compound; symmetry; case; method; remark; magnetic moment [μB/atom]; experiment
PuSb; P4/mmm; -; PBEsol+SOC; -; 2.68; PuSb (Fm-3m): saturation moment per atom = 0.34 μB (single crystal, 5 K, SQUID magnetization)
Fe-Co compound FeCo7; Fm-3m, No. 225; -; MS-B86bl; -; 1.87; -
Sr2IrInO6; C2/m; -0.75% biaxial strain in the (001) plane; DFT (PBEsol); -; 0.20; -
α-oxygen (O); -; C2/m starting geometry; HSE06+D3; -; 1.00; -
ordered Co2Si0.5Ge0.5; Pmn21, No. 31; -; DFT-LDA; -; 0.17; -
TaTiMn4B2 (tantalum titanium manganese boride); Amm2, No. 38; +0.8% [100] uniaxial strain; DFT (r2SCAN); doubtful; 1.10; -
CrSn2O6 (chromium tin oxide); P42/mnm, No. 136; -2.4% [110] uniaxial strain; v2-sregTM; -; 0.22; -
Ru-Cu-Al compound Ru2Cu7Al3; I-4m2, No. 119; (001) biaxial strain, ε = +3%; BEEF-vdW; -; 0.00; -
CeCu2BiO2Se2; P4mm, No. 99; -; DFT (r2SCAN); -; 0.12; -
W2Fe3Si (tungsten iron silicide); P63/mmc, No. 194; parallel magnetic moments; DFT (PBEsol); -; 0.72; -
K2MnS2; Ibam; -; PBEsol+U; -; 1.00; -
NpAu2Ge2 (neptunium gold germanide); I4/mmm, No. 139; +0.75% [100] uniaxial strain; AM05; not the ground state; 0.81; -
FeTa2TeS5; Cm, No. 8; -; optB88-vdW; -; 0.23; -
Co-Fe-Al-In compound Co6Fe3Al2In; Immm, No. 71; -; hybrid DFT (HSE06); -; 1.39; -
Hf4NbCrN6 (hafnium niobium chromium nitride); Amm2, No. 38; -; hybrid DFT (HSE06); -; 0.33; -
Co3Ge2S2; R-3m, No. 166; +6.75% [0001]/[1-100] shear strain; hybrid DFT (HSE06); -; 0.14; -
Ti2Cr2CN3; Cmm2, No. 35; +0.5% [001] uniaxial strain; hybrid DFT (HSE06); -; 0.00; -
Cs2NaMnH6 (cesium sodium manganese hydride); P-3m1, No. 164; +3% equibiaxial strain in (0001), other strain components zero; v2-sregTM; -; 0.20; -
SmAlH6; R-3m; -; WC; -; 0.62; -
Ba2UAg2S5 (barium uranium silver sulfide); C2/m, No. 12; -; DFT (PBEsol); -; 0.20; -
BaIrGeO6; P312; -; DFT (r2SCAN); -; 0.33; -
Mn-Fe-Co compound MnFe2Co; I4/mmm, No. 139; -; DFT-LDA; doubtful: the run may have ended in a false, metastable or unconverged electronic or spin state; 0.00; -
Y2Co5As2; P4/mmm; -; DFT-LDA; -; 0.06; -
NpTe2 (neptunium telluride); P4/nmm, No. 129; -; mBEEF; -; 1.34; -